Calculated properties

[SevenNet-0 (machine-learned potential)] ceria (CeO₂), under biaxial strain of +1% in the (001) plane: average volume per atom = 14 Å^3/atom [observed: unstrained CeO2 (Fm-3m): volume = 13.18 Å³/atom (298 K, diffraction)]